When BTe [Fmm2, No. 42] is calculated with SevenNet-0+D3(BJ) (machine-learned potential) (remark: doubtful: it relaxed to a cell whose proportions differ from the given one's by over 8%), the volume is 19.2 Å³ per atom. We ran DFT-HSE06 on α-Li2O (-1% uniaxial strain along [001]) and found that its theoretical band gap is 6.58 eV. Experiment gives unstrained Li2O (Fm-3m) an optical gap of 6.6 eV (optical absorption).